Simulation summary

r²SCAN run on fluorite-type SnO2 (Fm-3m), on the lattice of ZrO2 finished: hole eff. mass (directional harmonic avg.) = 1.046 m_e, Hill-averaged shear modulus GH = 61.64 GPa, E_Hill = 168.9 GPa, C11 = 532.6 GPa, C12 = 58.44 GPa; vs experimental value: unstrained SnO2 (P42/mnm): Young's modulus 262 GPa (single crystal, Voigt-Reuss-Hill average of ultrasonic elastic constants); unstrained SnO2 (cassiterite (rutile structure), P42/mnm): shear modulus 101.8 GPa (298 K, isotropic average)
LAK run on alpha-cesium lead bromide, sheared by +2.25% between the [001] and [110] axes finished: hole eff. mass (directional harmonic avg.) = 0.220 m_e, energy relative to the unstrained structure = 0.279 meV/atom, τ_shear = 0.090 GPa; vs experimental value: unstrained CsPbBr3 (Pnma): hole mass 0.26 m_e (angle-resolved photoelectron spectroscopy)
LDA run on Cu2ScGaO4 (P-3m1) finished: hole eff. mass (directional harmonic avg.) = 1.237 m_e
GFN1-xTB (tight binding) run on NaAg4I5 (C2/m) finished: hole eff. mass (directional harmonic avg.) = 0.489 m_e, Hill-averaged shear modulus GH = 15.48 GPa, E_Hill = 41.88 GPa